Calculated properties

## Rb4Pd2Se3S [Cm]
PBEsol results
remark: doubtful
⟨ε∞⟩: 6.287
static refractive index n(0) averaged over directions: 2.507

## AuInS2 [R-3m], +2% [0001] uniaxial strain
r2SCAN results
atomic volume: 23.9 Å³ per atom

## FeB [Pnma], on the lattice of VB
r2SCAN+rVV10 results
electronic density of states near the Fermi level (within about 0.2 eV): 0.493 states/eV per atom
degree of spin polarisation around EF: -44.90 %
largest atomic spin magnetic moment: 2.455 Bohr magnetons
observed: unstrained FeB (Pnma): ordered moment 1.1 μB (for Fe, 4 K, magnetisation)

## A15 V3Au [Pm-3n], (001) plane strained biaxially by +2.4%, remaining dimensions unchanged
MACE-MPA-0 (machine-learned potential) results
remark: without LO-TO splitting
highest-frequency Γ mode without LO–TO splitting: 177 cm⁻¹

## InScGaAl2N5 [Cm]
PET-OMAD-S (machine-learned potential) results
Hill-averaged shear modulus GH: 69.09 GPa
VRH-averaged elastic modulus E: 182.1 GPa
frequency of the highest optical mode at Γ in the computed cell: 721.7 cm⁻¹
ΔH_mix relative to InGa2Al2N5 (Imm2) and InSc2Al2N5 (Imm2): 9.583 meV atom⁻¹
Poisson's ratio from the Hill-averaged bulk and shear moduli: 0.318
polycrystalline longitudinal sound velocity: 7.352 km s⁻¹

## HfTiNbSn [P4mm]
SOGGA results
electronic density of states near the Fermi level (within about 0.2 eV): 0.690 states/eV per atom
mean magnitude of the group velocity on the Fermi surface: 3.809 10⁵ m/s

## Li2YRhO4 [P2/m], in the Li2ScRhO4 lattice
HSE06 results
theoretical minimum direct band gap: 3.157 eV

## MgHfN2 [R-3m]
HSE06 results
atomic volume: 11.1 Å³ per atom

## RbKSe [P42/mmc]
r2SCAN results
hole eff. mass (directional harmonic avg.): 2.529 mₑ

## Ti4C [I41/amd]
r2SCAN results
electronic density of states near the Fermi level (within about 0.2 eV): 1.040 states/eV per atom

## zirconium diselenide (ZrSe2) [C2/m]
r2SCAN results
atomic volume: 26.2 Å³ per atom

## PtNi5 [P-6m2], -1.5% biaxial strain in the (0001) plane
HSE06 results
electronic density of states near the Fermi level (within about 0.2 eV): 0.352 states/eV per atom
degree of spin polarisation around EF: -36.92 %
largest atomic spin magnetic moment: 1.153 Bohr magnetons

## In2Al3As3P2 [R3m], at 4.5 GPa
PBEsol results
atomic volume: 22.5 Å³ per atom

## Cd2Zn2SeTe3 [P3m1]
BEEF-vdW results
atomic volume: 32.1 Å³ per atom

## VPd2Au [P4/mmm], -1.5% [100] uniaxial strain
TM results
remark: doubtful
energy relative to the unstrained structure: 2.985 meV atom⁻¹

## MgAl2HfO6 [R3]
PBEsol results
remark: without LO-TO splitting
highest-frequency Γ mode without LO–TO splitting: 699 cm⁻¹